Calculated properties

β-sodium ferrite by r2SCAN+rVV10 => net magnetization 0.00 Bohr magnetons per atom [measured: NaFeO2 (R-3m): saturation moment per atom 1.25 μB (in a saturating field, pulsed-field magnetization to 25 T)]
InAuCa (No. 62) by r²SCAN => net magnetization 0.00 Bohr magnetons per atom
LaOsTcO6 (P-31c) by r²SCAN => net magnetization 0.00 Bohr magnetons per atom
TaCs₃Te₄ (No. 217) by r²SCAN => net magnetization 0.00 Bohr magnetons per atom
HfMo2Te2O12 (P-421c) by r²SCAN => net magnetization 0.00 Bohr magnetons per atom
MoBa₂O₄ (No. 139) by r²SCAN => net magnetization 0.00 Bohr magnetons per atom
PbBaF₄ (No. 129) by HSE06+D3 => net magnetization 0.00 Bohr magnetons per atom
GaBr3 (P21/c) by r2SCAN+D4 => net magnetization 0.00 Bohr magnetons per atom